DFT results

Q: What does r2SCAN+U give for Cs2TlWF6 (space group Fm-3m, cubic)?
A: The hole effective density of states (Nv) at room temperature is 2.9e+21 cm^-3, the energy separation to the next valence band of the same spin is 0.00 eV and the ΔE to VB top of opposite spin is 2.12 eV.

Q: What does r²SCAN give for CaNi2Sn2 (space group C2/m, monoclinic)?
A: The C11 is 110 GPa, the C12 is 39.9 GPa, the C13 is 79.8 GPa, the C22 is 113 GPa, the C23 is 71.1 GPa and the C33 is 93.7 GPa.

Q: What does r2SCAN+U give for HgZnNi2F8 (space group Cmmm, orthorhombic)?
A: The mh* along b is 3.5 m0, the hole effective mass along [100] is 4.4 m0 and the effective hole mass along the crystallographic c axis is 6.6 m0.

In experiments on CaSi2 (3-layer polytype, R-3m), the band gap is 0 eV (metallic, no gap).
Task: estimate the HSE06 result for calcium disilicide (space group P4_332, cubic).
Answer: theoretical electronic band gap 0.00 eV